Simulation summary

| compound | space group | case | method | remark | result | measured |
|---|---|---|---|---|---|---|
| HfTi2SiC4 | P3m1 | - | hybrid DFT (HSE06) | - | computed maximum bandgap in the neighbourhood of the Fermi energy 1.350 eV; computed gap between the highest occupied and lowest unoccupied levels 1.350 eV | - |
| Y3RhAlIn2Ge2 | Ama2 | - | DFT (r2SCAN) | - | crystallographic density Dx 6.737 g/cm^3; average distance from each atom to its closest neighbor 2.788 angstrom; unit cell dimension a 8.576 angstrom; lattice constant b 12.34 angstrom; cell parameter along the c axis 7.188 angstrom; average distance between Al and its 6 nearest neighbours 2.764 angstrom | - |
| IrPdSi2 (010) | Pmc21 | 18.2-Å-thick slab | MVS | - | electronic DOS in a window of about ±0.2 eV centered on the Fermi energy 0.189 states/eV per atom | - |
| Cd2ZnSe3 (010) | Imm2 | 12.6-Å-thick slab | HSE12 | - | computed lowest direct bandgap 2.418 eV | bulk Cd2ZnSe3 (alloy, P63mc): band gap 1.99 eV (295 K, photoluminescence) |
| ZrNiCuAl | P-6m2 | - | DFT (PBEsol) | - | c33 255.8 GPa; c44 59.25 GPa; polycrystalline Poisson's ratio ν (Hill average) 0.299; longitudinal sound velocity vl (polycrystalline) 5.987 km/s; aggregate shear-wave velocity VS 3.205 km/s; θD^el 435.7 K | - |
| Y3CuZn2 | P4/mmm | - | PET-OMAD-S (machine-learned potential) | - | E_form -0.32 eV per atom | - |
| Pt5Sn | Cmmm | (100) surface, 10.0 Å film | TM | - | electronic DOS in a window of about ±0.2 eV centered on the Fermi energy 0.742 states/eV per atom | - |
| WPt2Ge3 | Pmc21 | - | DFT (PBEsol) | - | θD^el 330.4 K | - |
| TaNbW6 | P4/mmm | neutral Nb-on-Ta antisite, 32-atom cell, from the pure elements | hybrid DFT (HSE06) | doubtful: it includes the strain energy of another functional's geometry | defect formation enthalpy ΔHf 0.09 eV | - |
| Ba2SrAl2As4 (010) | C2/m | 6.2-Å-thick slab | HSE12s | - | ionisation energy 3.29 eV | - |
| LaRuNiGa2 (100) | P4/nmm | 6.5-Å-thick slab | r2SCAN+rVV10 | doubtful | electronic DOS in a window of about ±0.2 eV centered on the Fermi energy 0.544 states/eV per atom | - |
| SnSiGe2 | P3m1 | bismuth dopant on a tin site (next to 4 Ge), doped with 25% bismuth | rev-vdW-DF2 | - | electronic DOS in a window of about ±0.4 eV centered on the Fermi energy 0.228 states/eV per atom | - |
| Re3P4 | P-1 | neutral rhenium vacancy (6-fold site), in the rhenium-rich limit, using a cell of 35 atoms | TM | doubtful: it includes the strain energy of another functional's geometry | defect formation enthalpy ΔHf 2.06 eV | - |
| ZrS2 | - | N substituting for S in a sheet, 1 in 24 | GFN1-xTB (tight binding) | - | computed maximum bandgap in the neighbourhood of the Fermi energy 1.129 eV; computed gap between the highest occupied and lowest unoccupied levels 0.000 eV | - |
| CaInBr3 (010) | Cmcm | 13.8-Å-thick slab | PET-OMat-S (machine-learned potential) | - | E_surf 0.07 J m-2 | - |
| Ni | Fm-3m | - | hybrid DFT (HSE06) | doubtful: the cells may be in different spin or electronic states, so their differences needn't come from the stated change | electronic DOS in a window of about ±0.4 eV centered on the Fermi energy 0.655 states/eV per atom; spin polarisation near the Fermi level -76.59 %; maximum local spin moment 0.957 μ_B | ordered moment 0.62 μB (for Ni, neutron scattering) |